InLa3Te6 (Pnnm, #58)
functional: HSE06
calculated band gap Eg: 0.9 eV

CdCaBaSe3 (Cmcm, #63)
functional: HSE06
calculated band gap Eg: 2.7 eV

Ge4Se9 (Pca21, #29)
functional: HSE06
calculated band gap Eg: 2.3 eV

ordered ZnTe0.8Se0.2 (I-4, #82)
functional: HSE06
calculated band gap Eg: 2.3 eV

SmCsGeSe4 (P212121, #19)
functional: HSEsol
remark: 4f levels left out
calculated band gap Eg: 2.6 eV
measured: band gap = 2.2 eV (orthorhombic)

CuGeAsTe (Pca21, #29)
functional: HSE06
calculated band gap Eg: 0.3 eV

Tl5Hg7 (C2/m, #12)
functional: r2SCAN+rVV10
calculated band gap Eg: 0.0 eV

Y2PS (I41/amd, #141), spin-restricted
functional: r2SCAN+rVV10
calculated band gap Eg: 0.0 eV

Zn4TeSe3 (R3m)
functional: HSE06
calculated band gap Eg: 1.5 eV

GaInAg2Te4 (I-4, #82)
functional: HSE06
calculated band gap Eg: 1.1 eV
measured: AgGa0.5In0.5Te2 (alloy, I-42d): band gap = 1.16 eV (film, 295 K, optical absorption edge)

Ca2PN3 (Cmce, #64)
functional: DD-RSH-CAM
calculated band gap Eg: 4.7 eV

Ca4Hf4O11 (Pm)
functional: r²SCAN
calculated band gap Eg: 0.9 eV

AgCoHf4 (F-43m, #216)
functional: PBEsol
calculated band gap Eg: 0.0 eV

Ba3GeCl2 (C2/m, #12)
functional: HSE06
calculated band gap Eg: 0.4 eV

Co3Fe2Si (Cmmm, #65)
functional: r²SCAN
calculated band gap Eg: 0.0 eV

orthorhombic perovskite PbBaO3
functional: HSE06
calculated band gap Eg: 0.5 eV

NaGe2N3 (Cmc21)
functional: HSE06
calculated band gap Eg: 4.0 eV

Ba3Te4O11 (P-1)
functional: r2SCAN+rVV10
calculated band gap Eg: 3.6 eV

RuAl24B7N32 (P1, #1)
functional: r²SCAN
calculated band gap Eg: 1.0 eV

YHfF7 (P21)
functional: r²SCAN
calculated band gap Eg: 7.6 eV

Ge2Te3 (R-3)
functional: r2SCAN+rVV10
calculated band gap Eg: 1.3 eV

Nb2MoRu (Fm-3m)
functional: r²SCAN
calculated band gap Eg: 0.0 eV

V3MoO4(AsO4)4 (P2)
functional: r2SCAN+rVV10
calculated band gap Eg: 0.2 eV

LiGaO2 (Pna21)
functional: an optimally tuned hybrid with spin-orbit coupling
calculated band gap Eg: 6.4 eV
measured: band gap = 5.2 eV

Sn24ZrGe7O40 (P1, #1)
functional: r2SCANh
calculated band gap Eg: 2.3 eV

BeCu2SiTe4 (I-4, #82)
functional: DD-r2SCANH with spin-orbit coupling
calculated band gap Eg: 1.1 eV

O3-ScNaO2
functional: DD-r2SCANH
calculated band gap Eg: 7.3 eV

Ni5SiS2 (I4/mmm, #139)
functional: r²SCAN
calculated band gap Eg: 0.0 eV

SnTiO4 (Pmn21, #31)
functional: r²SCAN
calculated band gap Eg: 2.3 eV

Sn5S7 (C2/m)
functional: r2SCAN+rVV10
calculated band gap Eg: 0.0 eV

wurtz-stannite GaCd2AgS4
functional: G0W0 with spin-orbit coupling
calculated band gap Eg: 2.4 eV
measured: band gap = 2.28 eV (single crystal, 297 K, optical absorption edge)

zinc-blende BePo (F-43m, #216)
functional: HSE06
calculated band gap Eg: 2.2 eV